DFT results

AuF₈Ir (C2, monoclinic)
functional: DFT (r2SCAN)
mass density: 5.99 g/cc
energy above the convex hull of competing phases: 51 meV per atom
cohesive energy: 3.16 eV atom⁻¹

orthorhombic stannous sulfide (Pnma, orthorhombic)
functional: G0W0 from r2SCAN
G0W0-corrected r2SCAN minimum direct band gap: 1.88 eV
r2SCAN-based G0W0 direct–fundamental gap difference: 0.30 eV
experiment: smallest direct gap 1.5 eV (orthorhombic alpha)

Cu₂MnZn (F4̄3m, cubic)
functional: DFT (r2SCAN)
enthalpy of formation: -0.05 eV atom⁻¹

Eu₂IrRh₃ (P6₃/mmc, hexagonal)
functional: DFT (r2SCAN)
G: 57 GPa
Young's modulus E: 150 GPa